DFT results

With PET-OMat-S (machine-learned potential), we obtain for orthorhombic ordered Sc0.6In0.2Al0.2N (Imm2, orthorhombic) (remark: without LO-TO splitting) a highest Γ-point phonon frequency of 662 1/cm.
With PBE, we obtain for tetragonal SrCa2F6 (I4/mmm, tetragonal) (-1% biaxial strain in the (001) plane) (remark: without LO-TO splitting) a highest Γ-point phonon frequency of 397 1/cm.
With PBE, we obtain for wurtzite zinc sulfide (P63mc, hexagonal) (+1.5% uniaxial strain along [1-100]) (remark: without LO-TO splitting) a highest Γ-point phonon frequency of 320 1/cm. In the lab, unstrained ZnS (F-43m) shows a highest zone-centre phonon of 277.5 cm⁻¹ (16 K, Raman scattering).
Calculations on CdHgSSe (R3m) with MACE-MPA-0+D3(BJ) (machine-learned potential) (remark: without LO-TO splitting) yield a highest Γ-point phonon frequency of 237 1/cm.